DFT results

Rb2AgNbS4 [Fddd] / r²SCAN+rVV10 / V/N: 29.0 Å³/atom; vs observed: volume 29.60 Å³/atom (diffraction)
SrMg9Zn2 [#141] / DFT-r2SCAN / V/N: 23.0 Å³/atom
tetragonal pentatungsten trisilicide (211) / DFT (LDA) / surface energy γ: 2.71 J m⁻²
W15InB16 [#5], single indium impurity atom / DFT-r2SCAN / dissolution energy of the dopant: 3.56 eV / dopant solution enthalpy ΔH_sol at the solid solubility limit: 3.56 eV / solute misfit volume ΔV: 4.4 Å3 / solute-vacancy binding energy: 0.61 eV
Cd3ZnSe4 [#215] / the study of doping limits (r²SCAN+rVV10, against HSE06's band edges) / n-type doping limit below the CBM: -0.69 eV / p-type doping limit above the VBM: -0.19 eV
GaSn2Bi [#122] / r²SCAN+rVV10 / bulk modulus B: 44 GPa
Mg2ZrCu [#139] / DFT-r2SCAN / mass density: 4.41 g/cm³ / energy above the convex hull of competing phases: 15 meV atom⁻¹ / cohesive energy: 3.33 eV/atom / Fermi-level density of states: 0.47 per eV per atom
Ga2GeTe (110) [#122] / band alignment in G0W0 (on r²SCAN's bands) / IP (G0W0, most stable surface): 5.38 eV / electron affinity from one-shot GW: 4.21 eV
Sr2Pd7ZnP3 (103) [#119] / DFT-r2SCAN / surface energy γ: 1.16 J m⁻²
ScGa(BO3)2 [R-3] / DFT-r2SCAN / mass density: 4.16 g/cm³ / energy above the convex hull of competing phases: 0 meV atom⁻¹ / cohesive energy: 6.44 eV/atom
Sm3Cu3Sb4 [#220], P in an interstitial position (P_{i}) / the study of a defect (r²SCAN, against HSE06's band edges) / formation energy of the defect with the Fermi level at mid-gap, under growth conditions that favour it: 3.25 eV / ΔE_f of the interstitial (E_F at mid-gap, μ of the pure element): 2.33 eV
SrGe7P10 [#1] / DFT-r2SCAN / ΔH_f: -0.15 eV/atom